First-principles data

1. TaNbV3 (Cm), at 12 GPa: PBEsol atomic volume 14.1 Å3/atom
2. TeO3 (R-3c): PET-OMat-S+D3(BJ) (machine-learned potential) atomic volume 11.7 Å3/atom [lab value: volume = 11.35 Å³/atom (diffraction)]
3. Fe3Mo3Ge2 (R32): HSE06 (remark: doubtful) atomic volume 14.3 Å3/atom
4. Cs2BaCa2Se4 (C2/m): PET-OMAD-S (machine-learned potential) atomic volume 37.8 Å3/atom
5. CaSnO3 (R-3), -1% uniaxial strain along [11-20]: r2SCAN+D3(BJ)-ATM atomic volume 13.2 Å3/atom [lab value: unstrained CaSnO3 (R-3): volume = 13.29 Å³/atom (diffraction)]
6. Zr6AlGa2N3 (C2/m): HSE06 atomic volume 16.1 Å3/atom
7. SrCuPb (I41md): r2SCAN atomic volume 27.8 Å3/atom
8. Ca2PtInN (P4/mmm): PBEsol atomic volume 19.6 Å3/atom
9. Sc2SbAsO6 (R3m), -1.6% biaxial strain in the (10-10) plane: PBEsol atomic volume 14.2 Å3/atom
10. La4AuAl (P4/mmm): PBEsol atomic volume 27.6 Å3/atom
11. Li2GeSe2Te (Imm2): SevenNet-0 (machine-learned potential) atomic volume 26.2 Å3/atom
12. RbCaH2F (P4/mmm): WC atomic volume 17.5 Å3/atom
13. SbSeCl (C2/m): r2SCAN+D3(BJ) atomic volume 28.2 Å3/atom
14. RhCuAl2 (Fm-3m): WC atomic volume 13.1 Å3/atom
15. CuNiSn4 (P4/mmm): LDA atomic volume 20.2 Å3/atom
16. WPtAg (P4/nmm): MACE-MPA-0 (machine-learned potential) atomic volume 16.4 Å3/atom
17. BaTa2P2 (I4/mmm): r2SCAN+SOC atomic volume 22.1 Å3/atom
18. PbSi6C7 (R3m): PBEsol atomic volume 11.3 Å3/atom
19. ordered Sn0.25Si0.25Ge0.5 (P-4m2): PET-OMat-S (machine-learned potential) atomic volume 25.7 Å3/atom
20. In4Al3As2Sb5 (R3m), +3% uniaxial strain along [0001]: HSE06 atomic volume 31.2 Å3/atom
21. KSrP (F-43m): r2SCAN atomic volume 33.9 Å3/atom
22. In6As5Sb (Pmm2): GFN1-xTB (tight binding) atomic volume 29.1 Å3/atom
23. Fe2RhAu (C2/m): HSE06 atomic volume 14.3 Å3/atom
24. fluorite-type LuH2: MACE-MPA-0 (machine-learned potential) atomic volume 10.5 Å3/atom [lab value: volume = 10.62 Å³/atom (diffraction)]